SrHfSb (space group I4/mmm) by SG4 (remark: without LO-TO splitting) -> highest phonon wavenumber at q = 0 (without LO–TO splitting) 163 cm⁻¹
monoclinic AgCNO (space group P2₁/m), [100] axis strained uniaxially by -1.5% by r²SCAN+D3(BJ)-ATM -> volume per atom 14.2 Å³ per atom; vs lab value: unstrained AgCNO (P21/m): volume = 14.89 Å³/atom (diffraction)
MgScCu2Ag2 (space group Imm2) by DFT (PBEsol) -> DOS within ~0.4 eV of EF 0.530 states/eV per atom, polycrystalline shear modulus in the Voigt-Reuss-Hill approximation 45.41 GPa, E_VRH 119.0 GPa, frequency of the highest optical mode at Γ in the computed cell 287.4 cm⁻¹, enthalpy of mixing ΔH_mix from the F4̄3m end members MgScCu₄ and MgScAg₄ 31.01 meV/atom, polycrystalline Poisson's ratio ν (Hill average) 0.310
Ga₂O₄Zn spinel by MACE-MPA-0 (machine-learned potential) -> enthalpy of formation -1.94 eV/atom
cubic AgInMgPt (space group F4̄3m), in the unit cell of MgPtCuIn by DFT (PBEsol) (remark: without LO-TO splitting) -> highest phonon wavenumber at q = 0 (without LO–TO splitting) 272 cm⁻¹
β-F₂Kr (space group P4₂/mnm) by HSE06 hybrid DFT -> calculated bandgap energy 4.77 eV
NaLi2F3 (space group Immm) by DFT (PBEsol) -> Debye temperature from elastic wave velocities 504.3 K
rhombohedral Al₂Ga₂P₃Sb (space group R3m) by DFT (PBEsol) -> enthalpy of formation -0.32 eV/atom
monoclinic O₇P₂Sr₂ (space group C2/m) by r2SCAN meta-GGA -> enthalpy of formation -3.00 eV/atom
trigonal ordered MgSe₀.₅Te₀.₅ (space group P3m1) by CHGNet 0.3.0 (machine-learned potential) -> volume per atom 30.6 Å³ per atom
orthorhombic CSn₇ (space group Pmm2), [001] axis strained uniaxially by -0.75% by HSE06 hybrid DFT -> frequency of the lowest Γ-point optical mode (negative values denote imaginary frequencies) 37.02 cm⁻¹
SrMgAg2In2 (space group C2/m) by r2SCAN meta-GGA -> volume per atom 24.9 Å³ per atom